Simulation summary

According to PET-OMat-S (machine-learned potential), RuMnGdSi2 [#119] has a K0 of 143 GPa.
As measured, unstrained PtV3 (Pm-3n) has a volume of 13.95 Å³/atom (diffraction). At the PET-OMat-S (machine-learned potential) level, A15 PtV3 (+2% equibiaxial strain in (001)) shows an average volume per atom of 14.3 Å3/atom.
At the DFT-PBEsol level, Hf4RuAg3 [P4/mmm] shows a formation energy of -0.16 eV per atom.
According to DFT-HSE06, Co2NbGe [#225] has an electronic density of states near the Fermi level (within about 0.2 eV) of 0.213 states/eV per atom, a spin polarisation in the vicinity of the Fermi level of 88.54 % and a maximum atom-resolved spin moment of 1.545 Bohr magnetons.